First-principles data

formula & space group & case & functional & remark & result & experiment \\
\hline
Cs2RbKClF3 & Pm & - & DFT (PBEsol) & - & average electron effective mass 0.46 m_0 & - \\
SrCaAuAs & F$\bar{4}$3m & keeping the SrCaAuSb lattice & DFT (PBEsol) & - & calculated direct band gap 0.397 eV & - \\
high-temperature tetragonal niobium oxide phosphate & - & - & r2SCAN+D3(BJ)-ATM & - & average high-frequency dielectric constant 3.808; static refractive index n(0) averaged over directions 1.951; birefringence (n$_{e}$ − n$_{o}$) -0.032 & - \\
WRu$_{3}$O$_{8}$ & Immm & - & r2SCAN meta-GGA & - & DOS near E$_{F}$ (about ±0.4 eV) 0.442 states/eV per atom & - \\
rocksalt barium monoselenide & - & - & DFT (PBEsol) & - & calculated bandgap energy 1.84 eV & band gap 3.6 eV \\
NbRu$_{3}$Si$_{4}$ & R3 & - & DFT-LDA & doubtful: it includes the strain energy of another functional's geometry & formation energy from the elements -0.58 eV per atom & - \\
molybdenum(III) bromide & R$\bar{3}$c & - & HSE06 hybrid DFT & not the ground state; doubtful: two programs disagree under PBEsol & maximum local spin moment 2.470 μB & - \\
Pd$_{2}$RhAl$_{3}$ & P$\bar{3}$m1 & - & PET-OMAD-S (machine-learned potential) & - & shear modulus (VRH average) 35.26 GPa; Young's modulus (Voigt–Reuss–Hill average) 98.85 GPa; maximum zone-centre phonon frequency ω$_{max}$ of the modelled cell 293.7 cm-1; alloy formation enthalpy from the Pm$\bar{3}$m parent compounds RhAl and PdAl 27.67 meV atom⁻¹; Hill-averaged Poisson ratio 0.402; longitudinal wave velocity of the polycrystalline aggregate 5.181 km s⁻¹ & - \\
K2PdS2 & Cmc21 & - & DFT (PBEsol) & - & static ε$_{r}$ 9.4 & - \\
Ag2GaScS4 & I-4 & - & DFT-LDA & - & average electron effective mass 0.86 m_0 & - \\
L10 AuCu & - & uniaxial [001] strain of -2.4% & DFT (PBEsol) & doubtful: the k-mesh, or the interpolation on it, may be too coarse & E$_{strained}$ − E$_{unstrained}$ 2.501 meV atom⁻¹; uniaxial normal stress (compression negative) -1.023 GPa & - \\
ordered MgGe$_{0.5}$Sn$_{0.5}$ & I4/mmm & - & HSE06 hybrid DFT & - & DOS near E$_{F}$ (about ±0.2 eV) 0.330 states/eV per atom; mean Fermi velocity ⟨v$_{F}$⟩ 12.58 10⁵ m/s; shear modulus (VRH average) 10.11 GPa; Young's modulus (Voigt–Reuss–Hill average) 28.55 GPa; elastic stiffness constant C$_{11}$ 63.40 GPa; elastic stiffness constant C$_{12}$ 59.12 GPa & - \\
TiCu$_{3}$Zn$_{4}$ & P4/mmm & - & SevenNet-l3i5 (machine-learned potential) & doubtful: it relaxed to a cell whose proportions differ from the given one's by over 8% & K$_{0}$ 115 GPa & - \\
MgSbO$_{2}$F & P2$_{1}$/m & uniaxial [001] strain of -1% & r2SCAN+rVV10+SOC & - & E$_{strained}$ − E$_{unstrained}$ 0.396 meV atom⁻¹; uniaxial normal stress (compression negative) -0.955 GPa & - \\
BeMn$_{3}$Te$_{4}$ & Cm & - & DFT-LDA & - & maximum local spin moment 3.909 μB & - \\
In3GaP2As2 & Amm2 & - & DFT (PBEsol) & without LO-TO splitting & highest Γ-point phonon frequency 323 cm-1 & - \\
CsNa2BiF6 & R3 & - & PET-MAD-S 1.6 (machine-learned potential) & - & formation energy from the elements -2.85 eV per atom & - \\
In$_{3}$P$_{2}$As & P6$_{3}$mc & - & r2SCAN meta-GGA & - & calculated bandgap energy 0.67 eV & - \\
V$_{2}$Pt$_{3}$Pd & Pmm2 & - & r2SCAN+rVV10 & doubtful: it includes the strain energy of another functional's geometry & formation energy from the elements -0.53 eV per atom & - \\
perovskite YRuO$_{3}$ & - & +2.4% (010) biaxial strain & r2SCAN meta-GGA & without LO-TO splitting & highest Γ-point phonon frequency 625 cm-1 & - \\
BaYAu2 & P4/mmm & - & DFT (PBEsol) & - & bulk resistivity at room temperature 29.4 μΩ cm & - \\
YCd$_{2}$NbO$_{6}$ & R3 & - & DFT (PBEsol) & - & K$_{0}$ 156 GPa & - \\
Ag$_{2}$Pd$_{2}$Ni & P2/m & - & HSE06 hybrid DFT & doubtful & alloy formation enthalpy from the R$\bar{3}$m parent compounds Pd$_{4}$Ni and Ag$_{4}$Ni -29.11 meV atom⁻¹ & - \\
Ta$_{2}$CO & P4/mmm & - & M06-SX & - & calculated bandgap energy 0.00 eV & - \\